Simulation summary

At the DFT (PBE) level, Rb$_{2}$HfSe$_{3}$ [Cmc2$_{1}$] shows a formation energy of -1.36 eV per atom.

According to r2SCAN meta-GGA, CdB$_{6}$O$_{10}$ [C2] has a formation energy of -2.39 eV per atom.

According to r2SCAN meta-GGA, ZrOSe [P213] has a formation energy of -2.63 eV per atom.

According to r²SCAN+rVV10, Sr$_{4}$O$_{2}$TeSe [P4mm] has a formation energy of -2.58 eV per atom.

When TlF3 (orthorhombic, Pnma) is measured, the formation enthalpy is -573 kJ/mol, or -1.48 eV/atom. According to r2SCAN meta-GGA, TlF$_{3}$ (thallium(III) fluoride) [I4/mcm] has a formation energy of -1.95 eV per atom.

At the r2SCAN meta-GGA level, Sr$_{3}$FeN$_{3}$ [P6$_{3}$/m] shows a formation energy of -0.81 eV per atom.

At the r2SCAN meta-GGA level, ThZrC$_{2}$ [I4$_{1}$/amd] (no spin) shows a formation energy of -0.54 eV per atom.

At the r²SCAN+rVV10 level, NaOH·4H$_{2}$O [Amm2] shows a formation energy of -1.12 eV per atom.

According to r²SCAN+rVV10, Mn2RhSe4 [Imma] has a formation energy of -0.69 eV per atom.

At the r2SCAN meta-GGA level, Rb$_{2}$PbCr$_{2}$O$_{8}$ [R-3m] shows a formation energy of -1.98 eV per atom.

According to r²SCAN+U, ScVF$_{6}$ [R-3] has a formation energy of -3.73 eV per atom.

According to r²SCAN+rVV10, LaSn2IBr6 [P21] has a formation energy of -1.34 eV per atom.

According to DFT (PBE), VMnOsSi [F-43m] has a formation energy of -0.45 eV per atom.

According to r2SCAN meta-GGA, Li$_{2}$AgP [P6$_{3}$/mmc] has a formation energy of -0.55 eV per atom.

According to DFT (PBE), GeSi$_{3}$Te$_{6}$ [R-3m] has a formation energy of -0.04 eV per atom.

At the r²SCAN+rVV10 level, Na2CuTe2 [Cmce] shows a formation energy of -0.65 eV per atom.

Experiment gives ZnSe (F-43m) a formation enthalpy of -163.2 kJ/mol, or -0.8457 eV/atom (zincblende, 300 K). According to r²SCAN+rVV10, zinc-blende ZnSe [F-43m] has a formation energy of -0.83 eV per atom.

According to DFT (PBE), Na$_{4}$BCO$_{3}$ [P-31m] has a formation energy of -1.28 eV per atom.

At the r2SCAN meta-GGA level, ScTiGe$_{2}$ [Amm2] shows a formation energy of -0.73 eV per atom.

According to r²SCAN+rVV10, Te$_{15}$Br$_{2}$Cl$_{2}$ [C2] has a formation energy of -0.12 eV per atom.

At the HSEsol level, Zn$_{3}$Al$_{2}$Te$_{6}$ [P31m] shows a formation energy of -0.55 eV per atom.

According to r2SCAN meta-GGA, Mg$_{4}$CdSeS$_{4}$ [I-4] has a formation energy of -1.44 eV per atom.

Measurements on Sr2CoMoO6 (I4/m) find a formation enthalpy of -2423 kJ/mol (powder, 298.15 K, drop solution calorimetry). At the PBE+U level, Sr2CoMoO6 [C2/m, no. 12] shows a formation energy of -2.42 eV per atom.

According to r²SCAN+rVV10, Cr$_{3}$O$_{8}$ [C2/m] has a formation energy of -1.80 eV per atom.